First-principles data

We ran hybrid DFT (HSE06) on Ba2HfTiO6 [P4/mmm] and found that its theoretical band gap is 3.9 eV. Experiment gives BaHf0.5Ti0.5O3 (alloy, amorphous) an optical gap of 4.6 eV (film, spectroscopic ellipsometry).
We ran an optimally tuned hybrid with spin-orbit coupling on F5 Mg1 Sb1 [C2/c, #15] and found that its theoretical band gap is 8.2 eV.
When Ga1 N5 Sr6 [P63/mcm, #193] is calculated with hybrid DFT (HSE06), the theoretical band gap is 1.2 eV.
When Dy2 O6 S1 [C2/c, #15] is calculated with hybrid DFT (HSE06) (remark: 4f levels left out), the theoretical band gap is 7.1 eV.
We ran HSE06+D3 on Ag1 Cu1 Mg1 Si1 Te4 [I-4, #82] and found that its theoretical band gap is 1.6 eV.
We ran hybrid DFT (HSE06) on InCl2 [Pnna] and found that its theoretical band gap is 4.1 eV.
When Cd2 Cu1 Ga1 S2 Se2 [Cm, #8] is calculated with hybrid DFT (HSE06), the theoretical band gap is 0.8 eV.
When B2 Ba1 O7 Sb2 [P21/m, #11] (no spin) is calculated with DFT (r2SCAN), the theoretical band gap is 3.5 eV.
When Ba1 Ge7 N10 [Pc, #7] is calculated with hybrid DFT (HSE06), the theoretical band gap is 3.9 eV.
We ran DFT (r2SCAN) on Mn5 Na4 O12 [C2, #5] and found that its theoretical band gap is 1.7 eV.
We ran hybrid DFT (HSE06) on zinc-blende MgTe and found that its theoretical band gap is 3.3 eV. Experiment gives it a band gap of 3.5 eV (quoted in the Experimental column of Table 1).
We ran DFT (r2SCAN) on Ba1 Ga2 O4 [P63, #173] and found that its theoretical band gap is 3.8 eV.